crystal & symmetry & case & functional & remark & highest zone-center phonon [cm⁻¹] & observed \\
\hline
KAgH2 & C2/m & - & r²SCAN & without LO-TO splitting & 1197 & - \\
YLiGa & P63/mmc & at 4 GPa & r²SCAN & without LO-TO splitting & 441 & - \\
ordered InP$_{0.5}$As$_{0.5}$ & C2/m & - & GGA-PBEsol & without LO-TO splitting & 439 & - \\
W3Ni2 & C2/m & - & EAM (force field) & without LO-TO splitting & 238 & - \\
hexagonal GeO$_{2}$ & - & under biaxial strain of +3% in the (0001) plane, other dimensions fixed & GGA-PBEsol & without LO-TO splitting & 908 & unstrained GeO2 (P3121): highest zone-centre phonon = 960 cm⁻¹ (Raman) \\
HgZn3STe3 & P3m1 & +2.4% biaxial strain in the (10-10) plane & GGA-PBEsol & without LO-TO splitting & 289 & - \\
ordered InSe$_{0.75}$S$_{0.25}$ & R3m & [11$\bar{2}$0] axis strained uniaxially by +0.5% & MACE-MPA-0+D3(BJ) (machine-learned potential) & without LO-TO splitting & 265 & - \\
ordered Mg$_{0.5}$Cd$_{0.25}$Zn$_{0.25}$Te & P$\bar{4}$m2 & P = 3 GPa & r²SCAN & without LO-TO splitting & 311 & - \\
AlLa & Pm$\bar{3}$m & - & GAM & without LO-TO splitting & 267 & - \\
Ga$_{2}$CuLiSe$_{2}$S$_{2}$ & C2 & - & HSE & without LO-TO splitting & 384 & - \\
VNi & Pm$\bar{3}$m & - & DFT-LDA & doubtful; without LO-TO splitting & 146 & - \\
TiCu5 & Cmmm & - & GGA-PBEsol & without LO-TO splitting & 265 & - \\
Ir$_{2}$TaMg & P4/mmm & - & PET-OMAD-S (machine-learned potential) & without LO-TO splitting & 310 & - \\
Sn$_{6}$STe$_{5}$ & P$\bar{3}$m1 & P = 1 GPa & r²SCAN & without LO-TO splitting & 185 & - \\
Ag$_{3}$Au$_{4}$ & I4/mmm & - & GGA-PBEsol & without LO-TO splitting & 168 & - \\
VSi2 & Fddd & -1.5% biaxial strain in the (100) plane, other dimensions held & r²SCAN & without LO-TO splitting & 509 & - \\